Formula & Symmetry & System & experimental value & Functional & Remark & Result \\
\hline
Te & Pm-3m, no. 221 & - & Te (P3221): bulk modulus 19 GPa & PET-OMat-S (machine-learned potential) & - & bulk modulus 43 GPa \\
B$_2$NP & R3m, no. 160 & - & - & GGA-PBE & - & directionally averaged hole effective mass (harmonic mean) 0.298 m0; Hill-averaged shear modulus G$_H$ 182.8 GPa; isotropic Young's modulus in the Voigt–Reuss–Hill (VRH) scheme 426.4 GPa; elastic constant C$_{11}$ 424.7 GPa; elastic constant C$_{12}$ 99.36 GPa \\
ordered Cd$_{0.6}$Hg$_{0.2}$Mg$_{0.1}$Zn$_{0.1}$Te & Pm, no. 6 & +2% biaxial strain in the (001) plane & - & PBE+D4 & - & calculated electronic band gap 0.19 eV \\
In$_5$Al$_2$P$_4$As$_3$ & R3m, no. 160 & - & - & GFN1-xTB (tight binding) & - & V/N 25.0 Å³/atom \\
ordered Ge$_{2.5}$Si$_{0.5}$N$_4$ & F-43m, no. 216 & +3% biaxial strain in the (111) plane & - & HSE06@PBE & - & calculated direct band gap 2.441 eV \\
Ti$_2$O$_3$ & R-3c, no. 167 & on the lattice of Fe2O3 & - & LAK & doubtful & density of states N(E) averaged over approximately E$_F$ ± 0.2 eV 0.264 states/eV per atom \\
rutile TiO2 & P42/mnm & - & smallest direct gap 3.2 eV (rutile) & HSEsol & - & calculated direct band gap 3.276 eV \\
ordered NbAs$_{0.5}$P$_{0.5}$ & Imm2, no. 44 & - & - & PET-OMAD-S (machine-learned potential) & - & V/N 16.4 Å³/atom \\
LiInTe2 & Imma & - & - & r²SCAN & doubtful & density of states N(E) averaged over approximately E$_F$ ± 0.4 eV 0.286 states/eV per atom \\
ReSSe & R3m, no. 160 & on the lattice of WSSe & - & DFT-LDA & - & density of states N(E) averaged over approximately E$_F$ ± 0.2 eV 0.880 states/eV per atom; average band velocity magnitude at E$_F$ 2.750 10⁵ m/s \\
cubic SrZrO$_3$ & - & - & - & DFT-LDA & doubtful & directionally averaged hole effective mass (harmonic mean) 1.821 m0 \\
CaAu$_2$Cd & Fm-3m, no. 225 & - & - & GGA-PBEsol & - & elastic constant C$_{44}$ 30.68 GPa; ν$_{VRH}$ 0.386; longitudinal sound speed in the polycrystalline material 3.054 km s⁻¹; polycrystalline transverse sound velocity 1.314 km s⁻¹; Debye temperature Θ$_D$ from the average sound velocity 161.9 K \\
GeSc$_2$SeTe$_3$ & Imm2, no. 44 & -1.6% uniaxial strain along [010] & - & GGA-PBE & - & V/N 27.9 Å³/atom \\
HfZr3O8 & P-4m2 & -2.4% uniaxial strain along [001], other dimensions held & - & GGA-PBE & - & average nearest-neighbor distance 2.082 Å; shortest Hf nearest-neighbour distance 2.082 Å; longest Hf–neighbour distance in the first coordination sphere 2.082 Å \\
Ag & Fm-3m & - & bulk modulus 102 GPa (cubic, 298 K, adiabatic) & optB88-vdW & - & bulk modulus 104 GPa \\
Pd3P2S8 & P-3m1 & -1% biaxial strain in the (0001) plane & unstrained Pd3P2S8 (trigonal, P-3m1): optical gap 2.2 eV (approximate) & rev-vdW-DF2 & - & calculated electronic band gap 1.32 eV \\
Ca$_2$ZrGeO$_6$ & Amm2, no. 38 & - & - & GGA-PBEsol & - & calculated electronic band gap 2.90 eV \\
Ti2Al3C4 & P63/mmc & - & - & r²SCAN & - & crystal density 3.859 g/cc; average nearest-neighbor distance 2.039 Å; a 3.241 Å; length of lattice vector c 21.26 Å; average of the 6 shortest interatomic distances from the Ti site 2.275 Å \\
ordered Sn$_{0.25}$Ge$_{0.75}$Se & Cc, no. 9 & - & - & rev-vdW-DF2 & - & directionally averaged hole effective mass (harmonic mean) 0.465 m0; E − E(Pm ordering) -1.949 meV/atom \\
Cr$_2$OSeI$_2$ & Pmm2, no. 25 & on the lattice of Cr2OSI2 & - & rev-vdW-DF2 & - & net magnetic moment μ 1.00 μ_B/atom \\
CaMg$_2$Sb$_2$ & P-3m1, no. 164 & - & - & r²SCAN & - & Hill-averaged shear modulus G$_H$ 29.32 GPa; isotropic Young's modulus in the Voigt–Reuss–Hill (VRH) scheme 71.84 GPa; elastic constant C$_{11}$ 86.74 GPa; elastic constant C$_{12}$ 29.29 GPa; elastic constant C$_{13}$ 21.87 GPa \\
B$_2$NSb & P3m1, no. 156 & - & - & GGA-PBE & - & a 3.228 Å; length of lattice vector c 5.403 Å; crystal density 5.362 g/cc; average nearest-neighbor distance 1.794 Å; shortest N nearest-neighbour distance 1.544 Å; longest N–neighbour distance in the first coordination sphere 1.544 Å \\
GaBP$_2$ & P3m1, no. 156 & - & - & GLLB-SC & - & directionally averaged hole effective mass (harmonic mean) 0.335 m0 \\
InGaO3 & R32 & -1% biaxial strain in the (11-20) plane & unstrained InGaO3 (P63/mmc): volume 11.42 Å³/atom (diffraction) & GGA-PBE & - & V/N 11.5 Å³/atom \\